Calculated properties

Measurements on SiO2 (P42/mnm) find a volume of 7.76 Å³/atom (diffraction). BKS (force field) predicts that stishovite (silica) in #136 has a volume of 8 Å³/atom.
As measured, HfS2 (P-3m1) has a band gap of 1.9 eV. HSE06 gives hafnium disulfide in #186 a theoretical band gap of 1.7 eV.
GFN1-xTB (tight binding) gives an atomically thin sheet of platinum diselenide (+1.5% biaxial strain in its plane) a lowest optical phonon at the zone centre (negative if imaginary) of 145.7 cm⁻¹.
LDA gives HfZrO4 in Pc a theoretical band gap of 3.7 eV.
PBEsol gives t-hafnium oxide (-2% biaxial strain in the (001) plane) a strain normal to the (001) plane of 0.957 %.
optB88-vdW gives ScN in P63/mmc (+0.75% biaxial strain in the (0001) plane) a hole mass (harmonic mean over directions) of 0.351 m_e, an energy relative to the unstrained cell of 1.579 meV/atom and a mean in-plane stress, positive in tension of 2.464 GPa.
r2SCAN predicts that Cs4K2Fe2O5 in P42/mnm has a largest spin moment on one atom of 3.510 μB.
PBEsol gives Cu5Zn in #164 (-1.2% biaxial strain in the (11-20) plane) a density of states within about 0.2 eV of the Fermi level of 0.294 states/eV per atom, an energy relative to the unstrained cell of 2.562 meV/atom and a mean in-plane stress, positive in tension of -2.738 GPa.